formula; space group; case; expt.; functional; remark; result
sulvanite-type copper vanadium telluride; -; temperature: 900, carriers: electrons, doping: 19; -; r2SCAN's bands with HSE06's correction to the gap (with spin-orbit coupling); -; computed SOC-corrected band gap 1.01 eV
CeZr7O16; P-4m2; -; -; hybrid DFT (HSE06); -; computed SOC-corrected band gap 3.88 eV
Bi12TiO20 (bismuth titanium oxide); I23; gap: HSE06, wavelength: 633, thickness: 500; band gap = 3.1 eV (sillenite, single crystal); HSE06 (with r2SCAN's spin-orbit coupling added); -; "computed SOC-corrected band gap 3.24 eV; computed difference between the minimum direct and fundamental band gaps including spin–orbit coupling 0.28 eV"
Cu2BeSiTe4; I-42m; gap: HSE06, wavelength: 589, thickness: 500; -; HSE06 (with r2SCAN's spin-orbit coupling added); -; "computed SOC-corrected band gap 0.66 eV; computed difference between the minimum direct and fundamental band gaps including spin–orbit coupling 0.23 eV"
Mg14CdZnO16 (magnesium cadmium zinc oxide); I4/mmm; -; -; hybrid DFT (HSE06); -; "computed SOC-corrected band gap 4.76 eV; crystal density 4.19 g/cc; energy relative to competing phases 34 meV atom⁻¹"
ilmenite sodium metabismuthate; R-3; temperature: 600, carriers: holes, doping: 19; NaBiO3 (R-3): band gap = 2.6 eV; r2SCAN's bands with HSE06's correction to the gap (with spin-orbit coupling); -; computed SOC-corrected band gap 2.81 eV
Ba3SrZn2W2O12; R3m; -; -; hybrid DFT (HSE06); -; "computed SOC-corrected band gap 4.53 eV; crystal density 7.50 g/cc; energy relative to competing phases 11 meV atom⁻¹"
ZnSc2Se4; Fd-3m; temperature: 600, carriers: electrons, doping: 19; ZnSc2Se4 (Fd-3m): band gap = 1.35 eV (powder, diffuse reflectance); r2SCAN's bands with HSE06's correction to the gap (with spin-orbit coupling); -; computed SOC-corrected band gap 0.85 eV
La3AgSnS7 (lanthanum silver tin sulfide); P63; temperature: 900, carriers: electrons, doping: 19; -; r2SCAN's bands with HSE06's correction to the gap (with spin-orbit coupling); -; computed SOC-corrected band gap 2.93 eV
Ba8In8O19 (barium indium oxide); Cm; -; -; PBE0; -; "computed SOC-corrected band gap 3.23 eV; crystal density 6.37 g/cc; energy relative to competing phases 16 meV atom⁻¹"
SrCa4O5; C2/m; temperature: 300, carriers: electrons, doping: 19; -; r2SCAN's bands with HSE06's correction to the gap (with spin-orbit coupling); -; computed SOC-corrected band gap 5.15 eV
Ga4Se3S; P63mc; temperature: 900, carriers: electrons, doping: 19; -; r2SCAN's bands with HSE06's correction to the gap (with spin-orbit coupling); -; computed SOC-corrected band gap 1.96 eV
HgBeTe2 (mercury beryllium telluride); I-42d; temperature: 600, carriers: electrons, doping: 19; -; r2SCAN's bands with HSE06's correction to the gap (with spin-orbit coupling); -; computed SOC-corrected band gap 1.60 eV
Ba4Hf3TiO12 (barium hafnium titanium oxide); Amm2; -; -; hybrid DFT (HSE06); -; "computed SOC-corrected band gap 4.65 eV; crystal density 7.73 g/cc; energy relative to competing phases 2 meV atom⁻¹"
Hf7ZrO16 (hafnium zirconium oxide); P1; -; -; hybrid DFT (HSE06); -; computed SOC-corrected band gap 5.88 eV
NaLa5Mg4W4O24; Cm; -; -; hybrid DFT (HSE06); -; "computed SOC-corrected band gap 4.58 eV; crystal density 6.67 g/cc; energy relative to competing phases 14 meV atom⁻¹"
Zn2TaN3 (zinc tantalum nitride); Cmc21; temperature: 900, carriers: electrons, doping: 19; Zn2TaN3 (alloy, P63mc): band gap = 2.4 eV (film, UV-Vis absorption); r2SCAN's bands with HSE06's correction to the gap (with spin-orbit coupling); -; computed SOC-corrected band gap 3.48 eV
CuAlSeS; Cc; temperature: 600, carriers: holes, doping: 19; -; r2SCAN's bands with HSE06's correction to the gap (with spin-orbit coupling); -; computed SOC-corrected band gap 2.70 eV
Ba8ZrTi7O24 (barium zirconium titanium oxide); I4mm; -; -; r2SCANh; -; "computed SOC-corrected band gap 3.11 eV; crystal density 6.05 g/cc; energy relative to competing phases 5 meV atom⁻¹"
Nd2O2(O2); C2/m; temperature: 300, carriers: electrons, doping: 19; -; r2SCAN's bands with HSE06's correction to the gap (with spin-orbit coupling); 4f levels left out; computed SOC-corrected band gap 5.27 eV
ZnBeTe2; P-4m2; temperature: 900, carriers: electrons, doping: 19; -; r2SCAN's bands with HSE06's correction to the gap (with spin-orbit coupling); -; computed SOC-corrected band gap 2.25 eV
Bi24Nb2O41; P222; -; -; DFT (PBEsol); -; computed SOC-corrected band gap 1.34 eV
Sc2GeTe4; C2/m; temperature: 300, carriers: electrons, doping: 19; -; r2SCAN's bands with HSE06's correction to the gap (with spin-orbit coupling); -; computed SOC-corrected band gap 0.68 eV
Na5CuI4 (sodium copper iodide); I4/mmm; temperature: 300, bands: hse06, carriers: holes, doping: 19; -; derived from HSE06 and from r2SCAN's bands fitted to HSE06's (with spin-orbit coupling); -; computed SOC-corrected band gap 1.76 eV